Computed values

[vdW-DF-cx] cubic Laves phase LaAl2 (space group Fd-3m): formation energy = -0.52 eV per atom; vs measured: formation enthalpy = -36 kcal/mol (298 K)
[DFT-r2SCAN] chalcopyrite AgAlS2: formation energy = -0.91 eV per atom
[r2SCAN0] Sr2SnS3F2 (space group Pnma, No. 62): formation energy = -2.49 eV per atom
[LAK] ThOS (space group P4/nmm, No. 129): formation energy = -3.39 eV per atom
[PBE+D3] LiZnN (space group F-43m): formation energy = -0.37 eV per atom; vs measured: formation enthalpy = -0.475 eV/atom (powder, high-temperature oxide melt drop solution calorimetry)
[optB88-vdW] Ni2VGa (space group Fm-3m): formation energy = -0.27 eV per atom
[BEEF-vdW] C14 TiCr2 (space group P63/mmc): formation energy = -0.06 eV per atom
[r2SCAN+D4] Sr2InNbO6 (space group P21/c): formation energy = -2.94 eV per atom
[DFT-HSE06] L12 YPt3: formation energy = -1.11 eV per atom; vs measured: formation enthalpy = -347.6 kJ/mol (direct synthesis calorimetry)
[MS2] A15 Nb3Al (space group Pm-3n, No. 223): formation energy = -0.19 eV per atom; vs measured: formation enthalpy = -77 kJ/mol, or -0.2 eV/atom (powder, 298 K, Knudsen effusion vapour pressure)
[DFT-r2SCAN] MnPS3 (space group C2/m): formation energy = -0.67 eV per atom
[r2SCAN+D3] Heusler Co2TiSi: formation energy = -0.73 eV per atom; vs measured: formation enthalpy = -245.6 kJ/mol, or -0.6364 eV/atom (powder, 298 K, high-temperature direct synthesis calorimetry)
[HSE06+D3] AuTeI (space group P21/c, No. 14): formation energy = -0.06 eV per atom
[r2SCAN+D4] AlN: formation energy = -1.69 eV per atom; vs measured: formation enthalpy = -318 kJ/mol (hexagonal, 298.15 K)
[DFT-r2SCAN] Hf2InC MAX phase: formation energy = -0.83 eV per atom
[BEEF-vdW] C14 ScOs2: formation energy = -0.36 eV per atom
[DFT-PBEsol] YNiC2 (space group Amm2, No. 38): formation energy = -0.41 eV per atom
[r2SCAN0] chalcopyrite ZnGeAs2 (space group I-42d): formation energy = -0.27 eV per atom; vs measured: formation enthalpy = -73.2 kJ/mol, or -0.19 eV/atom
[PBE+D3] Tl3PS4 (space group Pnma) (remark: D3 may have made this false): formation energy = -0.46 eV per atom
[B3LYP] delta3-MoN: formation energy = -0.32 eV per atom; vs measured: MoN (phase not stated): formation enthalpy = -17 kcal/mol
[HSE06, corrected for spin-orbit coupling] CsSbS2 (space group P21/c): formation energy = -0.79 eV per atom
[optB86b-vdW] Eu3S4 (space group I-43d): formation energy = -2.12 eV per atom
[BLYP] CaV2O6 (space group C2/m, No. 12) (remark: it relaxed far from the starting structure): formation energy = -2.80 eV per atom; vs measured: formation enthalpy = -2330 kJ/mol (298 K)
[vdW-DF2] Cs2Hg3S4 (space group Ibam, No. 72): formation energy = -0.58 eV per atom